Simulation summary

| crystal | space group | case | functional | remark | result | experimental value |
|---|---|---|---|---|---|---|
| MgCdSnGeO6 | R3, No. 146 | -3% biaxial strain in the (0001) plane | DFT (r2SCAN) | - | theoretical energy gap 2.46 eV | - |
| Fe2PtNi5 | Pmmm, No. 47 | - | PET-OMat-S (machine-learned potential) | - | average volume per atom 11.7 Å³ per atom | - |
| GaB2N2Sb | Cm, No. 8 | - | DFT-PBEsol | - | ΔH_f -0.43 eV/atom | - |
| MnO2 | P4_2nm, No. 102 | +1% uniaxial strain along [110] | DFT-PBE | - | maximum site-projected spin moment 2.215 Bohr magnetons; strain energy per atom 1.152 meV per atom; axial stress under uniaxial loading (tensile positive) 3.860 GPa | unstrained MnO2 (rutile, P42/mnm): ordered moment = 2.34 μB (for Mn, neutron scattering) |
| MgZn4O5 | C2/m, No. 12 | -1.5% biaxial strain in the (001) plane | r2SCAN+D4 | doubtful | orientationally averaged effective hole mass (harmonic average) 0.878 m0 | - |
| Cd2SSe | P3m1 | - | Stillinger-Weber (force field) | - | average volume per atom 26.2 Å³ per atom | - |
| AgMnZrO4 | Imma | - | PBE+U | - | theoretical k-mesh bandgap (can be wider than the actual bandgap, values under 0.1 eV given as 0) 0.65 eV | - |
| CdZnSn4O10 | Amm2, No. 38 | - | PBEsol+U | doubtful | orientationally averaged effective hole mass (harmonic average) 1.216 m0 | - |
| Si | - | - | DFT-PBEsol | - | bulk modulus B_0 92 GPa | bulk modulus = 98.8 GPa (isothermal) |
| Ba2YPaO6 | Fm-3m, No. 225 | - | LAK | - | theoretical direct band gap 3.982 eV | - |
| L10 MnAl | - | - | DFT-PBE | - | magnetization M 1.20 Bohr magnetons per atom | - |
| MoSnSe4 | - | sheet | PW91 | - | near-Fermi-level density of states (DOS, window half-width ≈ 0.2 eV) 0.554 states/eV per atom | - |
| PbBi6Te10 | R-3m, No. 166 | - | PET-OMat-S+D3(BJ) (machine-learned potential) | - | ΔH_f -0.24 eV/atom | formation enthalpy = -333 kJ/mol (298 K) |
| P | - | sheet | DFT (LDA) | - | ionization energy 5.02 eV | - |
| TiTaNbCo9 | P4mm, No. 99 | - | DFT-PBEsol | - | mass per unit volume 10.41 g/cm3; mean nearest-neighbor separation 2.507 angstrom; length of lattice vector a 3.568 angstrom; unit-cell parameter c 10.68 angstrom; ⟨d⟩ from the Nb site to its 12 NNs 2.529 angstrom | - |
| WMoCo6 | P-6m2 | +1.6% biaxial strain in the (11-20) plane | PET-OMat-S (machine-learned potential) | - | average volume per atom 11.7 Å³ per atom | - |